Task: estimate the SevenNet-0 (machine-learned potential) result for HgMg$_{5}$O$_{6}$ (C2/m) (remark: without LO-TO splitting).
Answer: maximum zone-center phonon frequency (no LO-TO splitting) 583 1/cm

Task: estimate the PBE result for In3Sn (Cmmm) (+0.75% biaxial strain in the (010) plane) (remark: without LO-TO splitting).
Answer: maximum zone-center phonon frequency (no LO-TO splitting) 103 1/cm

Q: What does PBE give for hexagonal close-packed metallic lead (remark: without LO-TO splitting)?
A: The maximum zone-center phonon frequency (no LO-TO splitting) is 64 1/cm.

Task: estimate the SevenNet-l3i5+D3(BJ) (machine-learned potential) result for ordered W$_{0.5}$Mo$_{0.5}$SSe (P3m1) (+2.4% isotropic strain within the (0001) plane) (remark: without LO-TO splitting).
Answer: maximum zone-center phonon frequency (no LO-TO splitting) 412 1/cm

Q: What does PET-OMAD-S (machine-learned potential) give for Na3As-type sodium antimonide (+0.75% isotropic strain within the (0001) plane) (remark: without LO-TO splitting)?
A: The maximum zone-center phonon frequency (no LO-TO splitting) is 196 1/cm.

Task: estimate the PBEsol result for Sr4As2O (I4/mmm) (+3% uniaxial strain along [110], other dimensions held) (remark: without LO-TO splitting).
Answer: maximum zone-center phonon frequency (no LO-TO splitting) 328 1/cm

Task: estimate the MACE-MPA-0 (machine-learned potential) result for ordered Ba$_{2}$Sb$_{0.5}$As$_{0.25}$P$_{0.25}$ (Amm2) (remark: without LO-TO splitting).
Answer: maximum zone-center phonon frequency (no LO-TO splitting) 133 1/cm

Task: estimate the r2SCAN result for Al$_{3}$Pt$_{2}$ (P$\bar{3}$m1) (-2.4% isotropic strain within the (0001) plane) (remark: without LO-TO splitting).
Answer: maximum zone-center phonon frequency (no LO-TO splitting) 362 1/cm

Q: What does SevenNet-0 (machine-learned potential) give for CdNiPd$_{2}$ (Pmm2) (remark: without LO-TO splitting)?
A: The maximum zone-center phonon frequency (no LO-TO splitting) is 203 1/cm.

Task: estimate the revPBE result for zinc-blende beryllium telluride (remark: doubtful; without LO-TO splitting).
Answer: maximum zone-center phonon frequency (no LO-TO splitting) 677 1/cm
When BeTe (F-43m) is measured, the highest zone-centre phonon is 461 cm⁻¹ (film, Raman scattering).

Task: estimate the SevenNet-0 (machine-learned potential) result for ordered FeSn$_{0.25}$Si$_{0.75}$ (R3) (remark: without LO-TO splitting).
Answer: maximum zone-center phonon frequency (no LO-TO splitting) 368 1/cm

Q: What does PET-MAD-S 1.6 (machine-learned potential) give for titanium orthosilicate (Cmmm) (+1% isotropic strain within the (010) plane) (remark: without LO-TO splitting)?
A: The maximum zone-center phonon frequency (no LO-TO splitting) is 851 1/cm.